Calculated properties

## Hf2Te3S3 in Pm, no. 6, ultrathin sheet, 1 layer
PET-OMat-S (machine-learned potential) results
remark: doubtful: it includes the strain energy of another functional's geometry
formation energy: -0.8 eV atom⁻¹

## ferroelectric LiTaO3 in R3c
GGA-PBEsol results
V/N: 11 Å³ per atom
expt.: volume 10.56 Å³/atom (diffraction)